fluorite-type MgF2 (space group Fm-3m) / PBE+SOC / theoretical lowest direct bandgap: 7.122 eV [observed: MgF2 (P42/mnm): optical gap = 11.8 eV (single crystal, approximate one-photon absorption edge)]
Mg2ZrTiO6 (space group I4/m) / r²SCAN / theoretical lowest direct bandgap: 3.296 eV
monoclinic Al₃In₂Y₃N₈ (space group Cm, no. 8), biaxial ε∥ = -2.4%, (001) plane / HSE06@PBE / theoretical lowest direct bandgap: 2.563 eV
monoclinic AlGaO₃ (space group Cm, no. 8), external pressure of 5 GPa / GGA-PBE / theoretical lowest direct bandgap: 3.293 eV [observed: AlGaO3 (alloy, R-3c): band gap = 6.45 eV (film, XPS energy-loss onset)]